compound & symmetry & functional & computed electronic band gap [eV] & lab value \\
\hline
GeSiS4 & I-4 & HSE06 & 3.6 & - \\
Ruddlesden-Popper SrLa$_2$Al$_2$O$_7$ & - & HSE06 & 4.5 & - \\
RbInTe$_2$ & I4/mcm, no. 140 & HSE06 & 1.8 & - \\
Suzuki-type Li6MgBr8 & Fm-3m & HSE06 & 6.0 & - \\
Cd2Ge2As3P & C2 & HSE06 & 0.7 & - \\
CaGeTe$_2$ & Pm, no. 6 & HSE06 with spin-orbit coupling & 1.1 & - \\
SbSeBr & Pnma & HSE06 & 1.9 & band gap = 1.84 eV (SbSI type) \\
Na$_3$SbTe$_3$ & P2$_1$3, no. 198 & HSE06 & 2.1 & - \\
AgGaSeS & Cc, no. 9 & HSE06 & 1.8 & AgGaSeS (alloy, I-42d): band gap = 2.33 eV (nanostructure, UV-vis absorption edge extrapolation) \\
RbRh5S8 & C2/m & HSE06 & 1.6 & - \\
CeNiBi & F-43m, no. 216 & HSE06 & 0.5 & - \\
tetragonal Ta$_5$Si$_3$ & - & r2SCAN & 0.0 & band gap = 0 eV (metallic, no gap) \\
SrLa$_3$MgAlO$_8$ & Amm2, no. 38 & HSE06 & 4.2 & - \\
Mn$_5$Co$_6$Ge & P-3m1, no. 164 & r2SCAN & 0.0 & - \\
KCrF$_3$ & C2/m, no. 12 & r2SCAN+U & 2.1 & - \\
YBO3 & R-3c & HSE06 & 7.0 & - \\